Calculated properties

HSE06+D3 run on CO₂ phase III finished: compression modulus = 6 GPa [measured: CO2 (Pa-3): bulk modulus = 8 GPa (from measured speeds of sound)]
EAM (force field) run on Co₂ZrMg in Fm3̄m, no. 225, +1.5% biaxial strain in the (110) plane finished: mean atomic volume = 16.3 Å³/atom
MACE-MPA-0 (machine-learned potential) run on Ti₂GaCuSe₆ in R3, no. 146 finished: C11 = 47.98 GPa, C12 = 20.18 GPa, C13 = 6.81 GPa, C33 = 47.59 GPa, C44 = -15.62 GPa
r²SCAN run on VZrS2Se2 in P-3m1 (remark: doubtful: it includes the strain energy of another functional's geometry) finished: ΔHf = -1.28 eV/atom